Simulation summary

1. VMoSi (P-62m): BLYP (remark: doubtful: it includes the strain energy of another functional's geometry) formation energy -0.18 eV/atom
2. Sr2RuH6 (Fm-3m): r2SCANh theoretical band gap 3.40 eV
3. tetragonal titanium nickelide (P4/nmm): rev-vdW-DF2 density of states within about 0.4 eV of the Fermi level 1.173 states/eV per atom
4. orthorhombic Ba2CdSe3 (Pnma), point defect In_Cd, 1 in 8: r²SCAN (remark: doubtful) substitution energy 0.85 eV
5. tetragonal YBiV2O8 (I-4m2): HSE theoretical band gap 4.18 eV [experiment: Bi0.5Y0.5VO4 (alloy, I41/amd): band gap = 2.7 eV (diffuse reflectance onset)]
6. cubic CaPd3V4O12 (Im-3), point defect Ga_V, 1 in 8: r²SCAN lattice constant a 7.394 Å, mean distance from the doped site to its 6 nearest neighbours 1.993 Å, change in volume per atom 0.161 %
7. rhombohedral ZrSc7Pt4Zn2 (R-3m), far pair: HISS (remark: doubtful: it includes the strain energy of another functional's geometry) interaction energy of the pair (negative for attraction) -0.025 eV
8. rhombohedral MgCdSeTe (R3m): HISS+SOC electron effective mass 0.17 m_e
9. NiAs-type titanium(II) selenide (P6_3/mmc), point defect Pt_Ti, 1 in 18: MACE-MPA-0 (machine-learned potential) substitution energy 2.42 eV
10. tetragonal Ga3BP4 (P-4m2), point defect Cd_Ga (site 2 of 2), 1 in 12: mTASK (remark: doubtful) net spin moment of the cell 0.332 μB, largest spin moment on one atom 0.038 μB
11. CaRuCuSi2 (I-4m2), (100) surface, 8.0 Å film: HSE work function 3.91 eV
12. orthorhombic Ba5SbP2 (Fmmm), point defect Te_P, 1 in 8: PET-MAD-S 1.6 (machine-learned potential) substitution energy -0.57 eV
13. BiAlO3, (001) film, about 10 Å thick (on the ordered crystal's own axes), with Y for the outermost Bi: HISS+SOC theoretical band gap 4.31 eV
14. monoclinic Ru2Rh3Pt4 (100) surface (C2/m), 5.5 Å film: r²SCAN surface energy 2.84 J/m2
15. Rb2MgFeH6 (P-3m1), (11-20) surface, 11.9 Å film: v2-sregTM electron affinity 1.70 eV
16. monoclinic Ca6S5 (010) surface (C2/m), 6.0 Å film: PET-MAD-S 1.6+D3(BJ) (machine-learned potential) surface energy 1.26 J/m2